DFT (LDA) gives Au2Sc3CsTe6 in C2/m a minimum first-shell distance around Sc of 2.810 Å and a maximum first-shell bond length around scandium of 2.940 Å. PBE+D3(BJ) gives SbB5P6 in Amm2 a ΔHf of 0.43 eV/atom. rSCAN gives Ti2ZrBa3S9 in P4mm (remark: doubtful: the gap is so narrow that the bands may be crossed or inverted) a calculated band gap of 0.08 eV. DFT (r2SCAN) predicts that Ru4Pd3 in R3 (at 10 GPa) has a density of states within about 0.2 eV of the Fermi energy of 1.183 states/eV per atom. SevenNet-l3i5 (machine-learned potential) predicts that Hf2GeO6 in Immm has an average volume per atom of 10.5 Å3/atom. PBE+U gives VMgBa3O6 in C2/c a ΔHf of -2.93 eV/atom. rVV10 predicts that ReSnW2S8 in P3m1 has a ρ of 6.514 g/cm³, a ⟨dNN⟩ of 2.482 Å, an a-axis lattice constant of 3.346 Å, a unit cell dimension c of 24.43 Å and a mean distance d_avg of the 6 nearest atoms from the Sn site of 2.562 Å. WC predicts that cubic SnCsBr3 in Pm-3m (+1% uniaxial strain along [110]) has an electron effective mass of 0.13 m₀. DFT (PBE) predicts that Pd7MnPr2P3 in I-4m2 has an average volume per atom of 17.6 Å3/atom. DFT (PBE) gives ZnCdSSe in Pmm2 (+1.6% biaxial strain in the (001) plane) an average volume per atom of 25.0 Å3/atom. SevenNet-0 (machine-learned potential) gives AlGaIn2As4 in Pm (+1% biaxial strain in the (001) plane) an E_strain of 1.435 meV per atom and a mean biaxial stress (tension positive) of 0.859 GPa. DFT (PBEsol) gives chalcopyrite ZnGeP2 in I-42d (+1% uniaxial strain along [001]) a frequency of the lowest Γ-point optical mode (negative values denote imaginary frequencies) of 93.16 cm-1, a relative permittivity εr (electronic contribution, averaged over directions) of 12.27 and a directionally averaged long-wavelength refractive index of 3.503. As measured, unstrained ZnGeP2 (chalcopyrite, I-42d) has an electronic permittivity of 10.07 and a refractive index of 3.1 (mid-infrared). WC predicts that NbTaLi2O6 in Fm-3m (at 7.5 GPa) has a calculated lowest direct band-gap energy E_dir of 2.057 eV. PET-OMat-S (machine-learned potential) gives TiZr2HfO8 in C222 (+1.6% uniaxial strain along [001], other dimensions held) a frequency of the lowest Γ-point optical mode (negative values denote imaginary frequencies) of 105.5 cm-1. PBE+D3(BJ) gives InTe in P63/mmc (+0.75% uniaxial strain along [11-20]) an E_strain of 0.267 meV per atom and a tension-positive uniaxial stress of 0.323 GPa. DFT (PBE) gives Ti2CO in R-3m (-1% biaxial strain in the (11-20) plane) a calculated band gap of 0.00 eV. DFT (r2SCAN) predicts that NbLuO4 in P2/c has an elastic Debye temperature θD of 436.0 K. DFT (LDA) predicts that Ge3Si3N8 in P-6 has a calculated band gap of 2.90 eV. PET-OMat-S (machine-learned potential) predicts that TaHf3C4 in R-3m has a frequency of the lowest Γ-point optical mode (negative values denote imaginary frequencies) of 90.27 cm-1. DFT (r2SCAN) predicts that RuPt2CoSi4 in Pm (at 6 GPa) has a maximum first-shell bond length around silicon of 2.836 Å and a volume change of -2.725 %. GFN1-xTB (tight binding) predicts that Ga3AlAs4 in Cm (+1% biaxial strain in the (001) plane, other dimensions held) has an E_strain of 1.793 meV per atom and a mean biaxial stress (tension positive) of 1.203 GPa. DFT (PBEsol) predicts that Ga2AsSb in P-4m2 (on the lattice of In2AsSb) (remark: doubtful) has a Poisson's ratio from the Hill-averaged bulk and shear moduli of 0.068. DFT (PBE) predicts that ReZrS2Te2 in P-6m2 (remark: doubtful: it includes the strain energy of another functional's geometry) has a ΔHf of -0.57 eV/atom. DFT (PBE) predicts that In2Sr4PN in Amm2 (+1% uniaxial strain along [100]) has an E_strain of 0.475 meV per atom and a tension-positive uniaxial stress of 0.514 GPa. WC predicts that SnHfSr2O6 in I4/m has a calculated lowest direct band-gap energy E_dir of 4.172 eV. SevenNet-0+D3(BJ) (machine-learned potential) predicts that yavapaiite-type SnBaP2O8 has an average volume per atom of 14.3 Å3/atom. In experiments on SnBaP2O8 (C2/m), the volume is 14.13 Å³/atom (293 K, diffraction). PET-MAD-S 1.6 (machine-learned potential) predicts that GaIn3PSb3 in Pmm2 has a polycrystalline shear modulus in the Voigt-Reuss-Hill approximation of 24.04 GPa, a Hill-averaged Young's modulus of 61.86 GPa, a Poisson's ratio from the Hill-averaged bulk and shear moduli of 0.287, an empirical Vickers hardness estimate of 3.630 GPa, a polycrystalline longitudinal elastic wave velocity vl of 3.843 km s⁻¹ and a shear sound speed (polycrystalline) of 2.102 km s⁻¹. PET-OMAD-S (machine-learned potential) gives fluorite CaF2 (-1.5% uniaxial strain along [110]) an E_strain of 0.921 meV per atom and a tension-positive uniaxial stress of -1.516 GPa. SCAN gives GaSb in P4/mmm a density of states within about 0.2 eV of the Fermi energy of 0.427 states/eV per atom and a Fermi velocity averaged over the Fermi surface of 11.74 10⁵ m/s. PET-OMat-S (machine-learned potential) gives MoWN2 in P-3m1 a K0 of 351 GPa. DFT (PBE) gives AlGaO3 in R-3c a ρ of 5.035 g/cm³, a ⟨dNN⟩ of 1.861 Å, an a-axis lattice constant of 4.999 Å, a unit cell dimension c of 13.23 Å and a mean distance d_avg of the 3 nearest atoms from the Ga site of 1.843 Å. DFT (r2SCAN) predicts that VInO4 in Cmmm has a calculated band gap of 0.87 eV.